HoPdSn (Pnma): calculated and measured properties

Volume
- calculated, r2SCAN: 21.69 Å³/atom
- expt.: 21.37 Å³/atom (diffraction)